Simulation summary

Task: estimate the GGA-PBEsol result for Sn8CSi in I-4, No. 82.
Answer: bulk elastic modulus 54 GPa

Q: What does r2SCAN+D3(BJ) give for SrGaTaS5 in C2/c, No. 15?
A: The formation energy is -1.4 eV atom⁻¹.

Task: estimate the r²SCAN result for wurtzite cadmium oxide (started as wurtzite).
Answer: cell volume per atom 16 Å³ per atom
Measurements on CdO (Fm-3m) find a volume of 12.94 Å³/atom (diffraction).

Task: estimate the r²SCAN result for Ca2InNi2 in Immm, No. 71 (remark: without LO-TO splitting).
Answer: top zone-centre optical mode 203 1/cm

Q: What does PET-OMAD-S (machine-learned potential) give for infinite-layer SrCuO2 in P4/mmm (+6.75% shear strain between [110] and [001]) (remark: without LO-TO splitting)?
A: The top zone-centre optical mode is 509 1/cm.
In the lab, unstrained SrCuO2 (Cmcm) shows a highest zone-centre phonon of 580 cm⁻¹ (single crystal, polarized far-infrared reflectivity fit).

Q: What does r²SCAN give for BeCuP in F-43m, No. 216?
A: The conduction-band effective mass is 0.42 m_0.

Task: estimate the GGA-PBEsol result for BeZn4SeTe4 in Imm2, No. 44.
Answer: cell volume per atom 26 Å³ per atom

Task: estimate the r²SCAN result for BaLa3Zn2 in P4mm, No. 99.
Answer: elastic constant C44 16.47 GPa, ν_VRH 0.237, polycrystalline longitudinal sound velocity 3.003 km s⁻¹, speed of sound (shear waves, polycrystal) 1.764 km s⁻¹ and elastic Debye temperature θ_D 180.8 K

Q: What does HSE give for CuAgMnSbS4 in I-4?
A: The cell volume per atom is 23 Å³ per atom.

Task: estimate the optB88-vdW result for Rb2MgCdF6 in Fm-3m, No. 225 (remark: doubtful: it includes the strain energy of another functional's geometry).
Answer: formation energy -3.1 eV atom⁻¹

Task: estimate the r²SCAN result for La4S2TeSeH4 in C2/m, No. 12 (+0.8% biaxial strain in the (001) plane).
Answer: cell volume per atom 20 Å³ per atom

Task: estimate the PBEsol+D3(BJ) result for Ag2ZnCl4 in I-4, No. 82.
Answer: calculated bandgap energy 2.0 eV

Task: estimate the r²SCAN result for Ti3Ta2NbMn3Ru3 in Cmm2.
Answer: cell volume per atom 14 Å³ per atom

Task: estimate the HSE result for K2InScS4 in P-3m1, No. 164.
Answer: formation energy -1.5 eV atom⁻¹

Q: What does MVS give for Pb2CrO4 in I4/mmm, No. 139?
A: The net magnetic moment μ is 0.3 μ_B/atom.

Q: What does GGA-PBEsol give for Ta2GaB in P63/mmc, No. 194 (remark: without LO-TO splitting)?
A: The top zone-centre optical mode is 707 1/cm.

Q: What does MS-PBEl give for CaZn2Al2 in I4/mmm, No. 139?
A: The DOS within ~0.2 eV of E_F is 0.337 states/eV per atom.

Task: estimate the HSE12 result for BaSrCrTaO6 in F-43m, No. 216 (at 2 GPa) (remark: not the ground state).
Answer: max. atomic spin moment m_s 2.587 Bohr magnetons

Q: What does GGA-PBEsol give for RuIr3 in P4/mmm, No. 123 (on the lattice of FeIr3)?
A: The DOS within ~0.4 eV of E_F is 0.860 states/eV per atom and the maximum zone-centre phonon frequency ω_max of the modelled cell is 262.2 1/cm.

Q: What does CHGNet 0.3.0+D3(BJ) (machine-learned potential) give for c-boron nitride (+3% shear strain between [110] and [001]) (remark: without LO-TO splitting)?
A: The top zone-centre optical mode is 829 1/cm.
Experiment gives unstrained BN (zinc blende, F-43m) a highest zone-centre phonon of 1055 cm⁻¹ (UV Raman).

Task: estimate the GGA-PBEsol result for Mg3PCl3 in Pm, No. 6 (remark: doubtful).
Answer: hole eff. mass (directional harmonic avg.) 0.614 m_0

Q: What does mBEEF give for ordered NbW0.5Mo0.5 in P4/mmm, No. 123?
A: The DOS within ~0.2 eV of E_F is 0.568 states/eV per atom and the average Fermi velocity is 7.778 10⁵ m/s.

Task: estimate the HSEsol result for AuZnIn2 in P63/mmc (remark: doubtful: it relaxed to a cell whose proportions differ from the given one's by over 8%).
Answer: cell volume per atom 21 Å³ per atom

Task: estimate the r²SCAN result for Ba2ZrNbO6 in Fm-3m, No. 225 (at 6 GPa).
Answer: DOS within ~0.2 eV of E_F 0.209 states/eV per atom

Task: estimate the r2SCAN+D3(BJ) result for TlSiS3 in P-31m (+0.5% biaxial strain in the (0001) plane).
Answer: cell volume per atom 23 Å³ per atom

Task: estimate the r²SCAN result for VMo3 in Fm-3m, No. 225.
Answer: cell volume per atom 15 Å³ per atom

Task: estimate the HSE result for Ti3Fe2Zn in P4/mmm, No. 123 (at 5 GPa).
Answer: DOS within ~0.2 eV of E_F 0.163 states/eV per atom

Q: What does GGA-PBEsol give for Pb3HfTi2O9 in P4mm, No. 99?
A: The cell volume per atom is 13 Å³ per atom.

Task: estimate the GGA-PBEsol result for Ru2IrNi in Pmm2.
Answer: electron-phonon resistivity at 300 K 15 μΩ·cm

Q: What does r2SCAN+D3(BJ) give for VTiS3Se in P3m1, No. 156 (remark: without LO-TO splitting)?
A: The top zone-centre optical mode is 409 1/cm.

Task: estimate the r²SCAN result for Sn2SiGe2 in R3m (at 6 GPa).
Answer: ΔV/V -8.278 %

Q: What does PET-OMAD-S (machine-learned potential) give for Au2CdSnTe4 in I-42m, No. 121?
A: The formation energy is -0.1 eV atom⁻¹.